When ordered Sn₀.₇₅Si₀.₂₅O₂ [R3̄] is calculated with PBE0, the calculated minimum direct band gap is 3.792 eV.
We ran HSEsol on GeHfO₄ [P6₃mc] and found that its calculated minimum direct band gap is 6.276 eV.
We ran PBEsol on HfSn3O8 [Cmmm] (-1.5% biaxial strain in the (001) plane) and found that its calculated minimum direct band gap is 1.706 eV.
When CaCd₂ZnO₄ [Pm] (applied [010]–[001] shear of +3.6%) is calculated with HSE06@PBE, the calculated minimum direct band gap is 1.998 eV.
We ran HSE06@PBE on K₂PtC₂ [P3̄m1] (applied [112̄0]–[11̄00] shear of +3.6%) and found that its calculated minimum direct band gap is 1.652 eV.
We ran rev-vdW-DF2 on TiCl₄ [P2/c] (ε_biax = -2.4% in the (001) plane, all other strains zero) and found that its calculated minimum direct band gap is 2.324 eV.
When cubic ZnS (uniaxial [111] strain of -2%) is calculated with GW (G₀W₀@PBEsol), the calculated minimum direct band gap is 3.270 eV. Experiment gives unstrained ZnS (sphalerite, F-43m) a band gap of 3.6 eV.
We ran rSCAN on InGa₂AlO₆ [R3] (-1.5% (0001) biaxial strain) and found that its calculated minimum direct band gap is 3.308 eV.
We ran LDA on ordered LiI₀.₇₅Cl₀.₂₅ [Pm3̄m] and found that its calculated minimum direct band gap is 3.994 eV.
We ran HSE06@PBE on GeZrO3 [Amm2] and found that its calculated minimum direct band gap is 4.174 eV.
When 4H-SiC [P6₃mc] (at a pressure of 4 GPa) is calculated with HSE06, the calculated minimum direct band gap is 4.437 eV. Experiment gives SiC (cubic, F-43m) at ambient pressure a smallest direct gap of 6.0 eV (300 K).
When YLuH₆O₆ [P6̄] is calculated with PBEsol, the calculated minimum direct band gap is 3.707 eV.
When Ta2O5 [Pbam] (+3.6% shear strain between [100] and [010]) is calculated with HSE06@PBE, the calculated minimum direct band gap is 4.797 eV. When unstrained Ta2O5 (Amm2) is measured, the band gap is 4.0 eV (powder, diffuse reflectance).
When Pb2SnZrO6 [P4/mmm] is calculated with PBEsol, the calculated minimum direct band gap is 2.382 eV.
We ran PBEsol on KC [I4₁/acd] and found that its calculated minimum direct band gap is 3.236 eV.
When Na₂PtH₆ [Fm3̄m] (+2% (001) biaxial strain) is calculated with GLLB-SC, the calculated minimum direct band gap is 6.654 eV.
When clinopyroxene CaMgSi₂O₆ (ε_biax = +2% in the (001) plane, all other strains zero) is calculated with HSE06@PBE, the calculated minimum direct band gap is 6.956 eV.
We ran HSE06@PBE on ordered Ga₁.₅Al₀.₅O₃ [Cm] (uniaxial [010] strain of -1.2%) and found that its calculated minimum direct band gap is 4.348 eV. When Ga1.5Al0.5O3 (alloy, monoclinic beta, C2/m) is measured, the band gap is 5.15 eV (film, XPS energy loss onset).
We ran GW (G₀W₀@LDA) on B3 AlP (+1.6% (110) biaxial strain) and found that its calculated minimum direct band gap is 3.455 eV. When unstrained AlP (zincblende, F-43m) is measured, the smallest direct gap is 3.58 eV (300 K).
When Na₆STeCl₂ [C2] is calculated with HSE06@PBE, the calculated minimum direct band gap is 2.901 eV.
When SnGeO4 [Cmmm] (+1.5% shear strain between [010] and [001]) is calculated with PBEsol, the calculated minimum direct band gap is 0.304 eV.
When In₄TeSeS₂ [P3m1] (+1% (0001) biaxial strain) is calculated with HSE06, the calculated minimum direct band gap is 0.847 eV.
When Tl3NbS2Se2 [Fmm2] (-3.6% biaxial strain in the (001) plane, other dimensions held) is calculated with HSE06@PBE, the calculated minimum direct band gap is 1.895 eV.
We ran HSE03 on TiWO₅ [I4mm] (keeping the HfWO₅ lattice) and found that its calculated minimum direct band gap is 1.548 eV.
We ran HSE06@PBE on ZrPtS4 [P2/m] (+6.75% shear strain between [010] and [001]) and found that its calculated minimum direct band gap is 1.711 eV.
We ran r2SCAN on YScO₃ [R3̄c] (at a pressure of 3 GPa) and found that its calculated minimum direct band gap is 4.408 eV.
We ran rev-vdW-DF2 on ordered Sn₀.₅Ge₀.₅O [P4/nmm] (+1.5% (001) biaxial strain) and found that its calculated minimum direct band gap is 1.897 eV.
We ran LDA on ordered In₀.₅Ga₀.₅S [P6̄m2] (+1.5% (0001) biaxial strain) and found that its calculated minimum direct band gap is 0.657 eV.
We ran HSE06@PBE on InNbO₄ [Cmmm] (at a pressure of 15 GPa) and found that its calculated minimum direct band gap is 4.304 eV.
We ran PBEsol on ordered GaP₀.₅As₀.₅ [P3m1] (keeping the Al₂PAs lattice) and found that its calculated minimum direct band gap is 0.752 eV. As measured, GaP0.5As0.5 (alloy, F-43m) has a smallest direct gap of 2.04 eV (polycrystal, 1e+17 carriers per cm³, 300 K, electroreflectance).
We ran r2SCAN on orthorhombic tridymite (SiO2) [C2221] (+0.8% uniaxial strain along [100]) and found that its calculated minimum direct band gap is 6.315 eV. When unstrained SiO2 (P42/mnm) is measured, the optical gap is 8.75 eV (single crystal, 290 K, optical absorption threshold).
When NaNbWO6 [R3] is calculated with mBJ, the calculated minimum direct band gap is 3.070 eV.